{"formula": "hexagonal WVS4", "sg": "P-6m2, no. 187", "xc": "r²SCAN", "DOS within ~0.2 eV of E_F [states/eV per atom]": 0.139, "spin polarization near the Fermi level [%]": -57.63, "largest atomic spin magnetic moment [Bohr magnetons]": 0.964}
{"formula": "NiAl3", "sg": "R-3m", "case": "-1.5% biaxial strain in the (0001) plane", "xc": "GGA-PBE", "DOS within ~0.2 eV of E_F [states/eV per atom]": 0.310, "avg. Fermi velocity v_F [10⁵ m/s]": 7.399}
{"formula": "monoclinic ScNbNi2", "sg": "Pm, no. 6", "case": "under uniaxial strain of +1.2% in the [100] direction", "xc": "GGA-PBEsol", "DOS within ~0.2 eV of E_F [states/eV per atom]": 0.768, "avg. Fermi velocity v_F [10⁵ m/s]": 1.998, "strain energy per atom [meV/atom]": 0.553, "longitudinal stress in uniaxial tension (+) or compression (−) [GPa]": 0.872}
{"formula": "rhombohedral Sb", "sg": "R-3m", "case": "+2.25% biaxial strain in the (0001) plane", "xc": "LDA", "remark": "doubtful", "DOS within ~0.2 eV of E_F [states/eV per atom]": 0.092}
{"formula": "RbGaCuAs2", "sg": "P-4m2", "xc": "GGA-PBE", "remark": "doubtful", "DOS within ~0.2 eV of E_F [states/eV per atom]": 0.203}
{"formula": "TiSTe", "sg": "P3m1", "xc": "LDA", "DOS within ~0.2 eV of E_F [states/eV per atom]": 0.453}
{"formula": "L12 Pt3Sn", "sg": "Pm-3m, no. 221", "case": "at 6 GPa", "xc": "GGA-PBE", "DOS within ~0.2 eV of E_F [states/eV per atom]": 0.294, "avg. Fermi velocity v_F [10⁵ m/s]": 3.113}
{"formula": "TaW", "sg": "Cmmm", "xc": "r²SCAN", "DOS within ~0.2 eV of E_F [states/eV per atom]": 0.711, "avg. Fermi velocity v_F [10⁵ m/s]": 6.612}
{"formula": "monoclinic Mo2Re2ZnAl", "sg": "Cm, no. 8", "case": "+1.2% (100) biaxial strain", "xc": "revPBE", "DOS within ~0.2 eV of E_F [states/eV per atom]": 0.575}
{"formula": "trigonal TaNbC", "sg": "P3m1, no. 156", "xc": "WC", "DOS within ~0.2 eV of E_F [states/eV per atom]": 0.299, "avg. Fermi velocity v_F [10⁵ m/s]": 3.464}
{"formula": "beta-Co", "xc": "GGA-PBE", "DOS within ~0.2 eV of E_F [states/eV per atom]": 1.168, "avg. Fermi velocity v_F [10⁵ m/s]": 3.745, "spin polarization near the Fermi level [%]": -73.74, "Voigt–Reuss–Hill shear modulus [GPa]": 102.8, "E_VRH [GPa]": 266.1, "second-order elastic constant C11 [GPa]": 297.1, "experiment": "Young's modulus = 199.7 GPa (β (fcc), 298 K), C11 = 225 GPa (298 K); Co (P63/mmc): shear modulus = 75 GPa"}
{"formula": "MnFeNi6", "sg": "P4/mmm", "case": "+0.8% biaxial strain in the (001) plane", "xc": "GGA-PBE", "DOS within ~0.2 eV of E_F [states/eV per atom]": 0.717, "spin polarization near the Fermi level [%]": -44.05, "largest atomic spin magnetic moment [Bohr magnetons]": 3.358, "strain energy per atom [meV/atom]": 1.102, "mean biaxial stress (tension positive) [GPa]": 1.913}
{"formula": "trigonal GaAlNAs", "sg": "P3m1, no. 156", "case": "with the lattice vectors of GaAlNP", "xc": "rev-vdW-DF2", "DOS within ~0.2 eV of E_F [states/eV per atom]": 0.136}
{"formula": "NiAgIn", "sg": "P3m1", "case": "+2% uniaxial strain along [1-100]", "xc": "GGA-PBEsol", "DOS within ~0.2 eV of E_F [states/eV per atom]": 0.474, "strain energy per atom [meV/atom]": 0.476, "longitudinal stress in uniaxial tension (+) or compression (−) [GPa]": 0.276}
{"formula": "tetragonal ZnAl7", "sg": "P4/mmm, no. 123", "xc": "r²SCAN", "DOS within ~0.2 eV of E_F [states/eV per atom]": 0.335}
{"formula": "rhombohedral Nb4MoN5", "sg": "R-3m, no. 166", "case": "at 20 GPa", "xc": "PW91", "remark": "doubtful", "DOS within ~0.2 eV of E_F [states/eV per atom]": 0.457}
{"formula": "trigonal GeSiCSn", "sg": "P3m1, no. 156", "xc": "optB88-vdW", "DOS within ~0.2 eV of E_F [states/eV per atom]": 0.212}
{"formula": "GaB3As2Sb2", "sg": "P3m1", "xc": "GGA-PBEsol", "DOS within ~0.2 eV of E_F [states/eV per atom]": 0.057}
{"formula": "hexagonal AuNiIn", "sg": "P63/mmc, no. 194", "xc": "GGA-PBEsol", "DOS within ~0.2 eV of E_F [states/eV per atom]": 0.442}
{"formula": "tetragonal Sr2NbTiO6", "sg": "P4/mmm, no. 123", "xc": "GGA-PBEsol", "DOS within ~0.2 eV of E_F [states/eV per atom]": 0.189, "Voigt–Reuss–Hill shear modulus [GPa]": 104.1, "E_VRH [GPa]": 263.4, "second-order elastic constant C11 [GPa]": 372.4, "second-order elastic constant C12 [GPa]": 96.27, "second-order elastic constant C13 [GPa]": 94.80}
{"formula": "tetragonal Ti2NbN3", "sg": "I4/mmm, no. 139", "case": "+0.75% (001) biaxial strain", "xc": "optB88-vdW", "DOS within ~0.2 eV of E_F [states/eV per atom]": 0.453}
{"formula": "TiPtSi4", "sg": "Amm2", "xc": "LDA", "DOS within ~0.2 eV of E_F [states/eV per atom]": 0.512}
{"formula": "NbWS4", "case": "2D form, under an in-plane biaxial strain of +1%", "xc": "rSCAN", "DOS within ~0.2 eV of E_F [states/eV per atom]": 0.393}
{"formula": "orthorhombic HfWSi4", "sg": "Amm2, no. 38", "xc": "GGA-PBEsol", "DOS within ~0.2 eV of E_F [states/eV per atom]": 0.577}